Compound	Space group	Case	Method	Remark	Result	experiment
orthorhombic Cu2ClI	Pmc21, No. 26	(010) face, 21.0 Å film	DFT-PBE	-	mean nearest-neighbor separation 2.426 Å; film thickness measured between the outermost atomic centers 18.71 Å; smallest interatomic separation 2.348 Å	-
vacancy-ordered double perovskite Rb2WCl6	-	-	DFT-PBEsol	-	calculated band-gap energy 0.00 eV	-
half-Heusler ZrNiSn	F-43m, No. 216	(110) face, 6.4 Å film	hybrid DFT (HSE06)	doubtful: the run may have ended in a false, metastable or unconverged electronic or spin state	calculated band-gap energy 0.00 eV	bulk ZrNiSn (half-Heusler, F-43m): band gap = 0.45 eV (single crystal, optical reflectivity with Kramers-Kronig analysis)
monoclinic Al5Cu2Ni3	C2/m, No. 12	-	DFT-PBE	-	mass per unit volume 5.443 g/cm^3; mean nearest-neighbor separation 2.433 Å; unit-cell parameter a 11.92 Å; unit-cell parameter b 4.013 Å; length of lattice vector c 6.649 Å; cell angle beta (conventional cell) 122.8 degrees	-
trigonal InAl5N6	P3m1, No. 156	-	DFT (LDA)	-	unit-cell parameter a 3.154 Å; length of lattice vector c 15.36 Å	-
B20 RuGe	P213, No. 198	(001) face, 9.7 Å film	DFT-PBE	-	vacuum work function 4.59 eV	-
monoclinic Cd2AsP3	C2, No. 5	neutral V_Cd defect, 24-atom cell, from the pure elements	DFT-PBEsol	-	E_form 2.40 eV	-
hexagonal MoSeTe	P63mc, No. 186	ultrathin sheet, 2 layers	rev-vdW-DF2	doubtful	ionization potential 4.37 eV	-
orthorhombic Ge2SSe	Pmc21, No. 26	ultrathin sheet, 1 layer	rev-vdW-DF2	-	ionization potential 4.79 eV	Ge2SSe (alloy, Pnma): ionisation energy = 5.6 eV (XPS)
tetragonal Ti2Pt2GeSi	P-4m2, No. 115	P_Ge defect, 1 in 4	optB88-vdW	doubtful: it includes the strain energy of another functional's geometry	energy of substitution 0.68 eV	-
trigonal ScAgSn	P31m, No. 157	neutral Sc_Sn defect (next to 6 Ag and 3 Sc), 27-atom cell, from the pure elements	DFT (r2SCAN)	-	E_form 2.15 eV	-
rhombohedral Co4SiGe3	R3, No. 146	Sb_Si defect, 1 in 4	rev-vdW-DF2	-	calculated HOMO-LUMO energy gap ΔEHL 0.000 eV	-
rhombohedral GeBi2Te4	R-3m, No. 166	ultrathin sheet, 1 layer	hybrid DFT (HSE06)	-	calculated minimum vertical band gap 1.439 eV	bulk GeBi2Te4 (R-3m): band gap = 0.18 eV
tetragonal CaPd2As2	I4/mmm, No. 139	(100) face, 8.6 Å film	DFT (r2SCAN)	doubtful: it includes the strain energy of another functional's geometry	surface formation energy 0.88 J m⁻²	-
TaMoO4	P-6m2	Sb substituting for Mo, 1 in 4	DFT-PBEsol	doubtful	electronic DOS in a window of about ±0.4 eV centered on the Fermi energy 0.441 states/eV per atom	-
orthorhombic Hf3ZrN4	Pmmm, No. 47	neutral V_Hf defect (site 1 of 2), 32-atom cell	DFT (r2SCAN)	-	electronic DOS in a window of about ±0.4 eV centered on the Fermi energy 0.275 states/eV per atom	-